Computed values

DFT (PBEsol) predicts that zinc blende SZn (F-43m) ((001)-plane biaxial strain: -1%) has an average volume per atom of 19.2 Å^3/atom. In experiments on unstrained SZn (F-43m), the volume is 19.09 Å³/atom (diffraction).